Calculated properties

Q: What does HSE give for Ti2InC MAX phase (remark: without LO-TO splitting)?
A: The top optical phonon is 653 cm⁻¹.

Experimentally, CrBr3 (R-3) has a highest zone-centre phonon of 278 cm⁻¹ (rhombohedral BiI3 type, single crystal, Raman spectroscopy).
Q: What does optB86b-vdW give for rhombohedral chromium tribromide (R-3) (remark: without LO-TO splitting)?
A: The top optical phonon is 293 cm⁻¹.

Task: estimate the SCAN result for LiV3O8 (P21/m) (remark: without LO-TO splitting).
Answer: top optical phonon 1072 cm⁻¹

In experiments on SnTe (Fm-3m), the zone-centre TO phonon is 3.2 meV (rock salt, 4 K).
Task: estimate the r2SCAN+D3 result for NaCl-type tin(II) telluride (remark: negative for an imaginary frequency, so the structure is unstable in this method; without LO-TO splitting).
Answer: top optical phonon -34 cm⁻¹

In the lab, KBr (Fm-3m) shows a highest zone-centre phonon of 115 cm⁻¹ (film, far-infrared transmission).
Task: estimate the PET-MAD, harmonic, on a structure that the potential relaxed and DFT didn't result for rocksalt potassium bromide (remark: without LO-TO splitting).
Answer: top optical phonon 115 cm⁻¹

Task: estimate the optB88-vdW result for V2AlC MAX phase (P63/mmc) (remark: without LO-TO splitting).
Answer: top optical phonon 689 cm⁻¹

In the lab, BaWO4 (I41/a) shows a highest zone-centre phonon of 924 cm⁻¹ (scheelite, tetragonal, powder, Raman).
Q: What does LAK give for scheelite-type BaWO4 (I41/a) (remark: without LO-TO splitting)?
A: The top optical phonon is 939 cm⁻¹.

Task: estimate the GGA-PBE result for orthorhombic KV4O10 (Cmcm) (remark: without LO-TO splitting).
Answer: top optical phonon 1043 cm⁻¹

Experimentally, AgBr (Fm-3m) has a highest zone-centre phonon of 85 cm⁻¹ (25 K, far-infrared reflection).
Q: What does r2SCAN0 give for rocksalt silver bromide (Fm-3m) (remark: without LO-TO splitting)?
A: The top optical phonon is 79 cm⁻¹.

As measured, Nd2CuO4 (I4/mmm) has a highest zone-centre phonon of 510 cm⁻¹ (single crystal, 300 K, infrared reflectance).
Q: What does r2SCAN+D3 give for T′-phase neodymium cuprate (remark: without LO-TO splitting)?
A: The top optical phonon is 519 cm⁻¹.

Task: estimate the optB86b-vdW result for pyrochlore neodymium zirconate (remark: without LO-TO splitting).
Answer: top optical phonon 740 cm⁻¹

In the lab, Cu2ZnSnSe4 (I-4) shows a highest zone-centre phonon of 236 cm⁻¹ (powder, Raman).
Task: estimate the OFR2 result for Cu2ZnSnSe4 (I-42m) (remark: without LO-TO splitting).
Answer: top optical phonon 227 cm⁻¹

Experimentally, ZnSe (F-43m) has a highest zone-centre phonon of 205 cm⁻¹ (zinc blende, powder, 300 K, Raman scattering).
Q: What does vdW-DF3-opt2 give for zincblende zinc selenide (remark: without LO-TO splitting)?
A: The top optical phonon is 202 cm⁻¹.

As measured, AlAs (F-43m) has a highest zone-centre phonon of 363 cm⁻¹ (zinc blende, Raman).
Q: What does PET-MAD, harmonic, on a structure that the potential relaxed and DFT didn't give for B3 aluminum arsenide (remark: without LO-TO splitting)?
A: The top optical phonon is 353 cm⁻¹.

Experimentally, PbSe (Fm-3m) has a zone-centre TO phonon of 5.4 meV (far-infrared reflection).
Q: What does rVV10 give for rocksalt lead selenide (Fm-3m) (remark: without LO-TO splitting)?
A: The top optical phonon is 42 cm⁻¹.

As measured, GaN (F-43m) has a highest zone-centre phonon of 552 cm⁻¹.
Q: What does BLYP give for zinc-blende GaN (F-43m) (remark: without LO-TO splitting)?
A: The top optical phonon is 498 cm⁻¹.